First-principles data

- delafossite LaCuO2: r2SCAN+U+rVV10 volume 18 Å³ per atom; vs experimental value: volume 18.10 Å³/atom (diffraction)
- alpha-zinc pyrovanadate: the RPA on two polymorphs correction by the RPA to the energy above the start 0.0 meV per atom, energy above the start by the RPA 0.0 meV per atom
- CrGe3 (Pmma): DFT-r2SCAN volume 17 Å³ per atom
- GeTaO4 (Fmm2): DFT-r2SCAN volume 12 Å³ per atom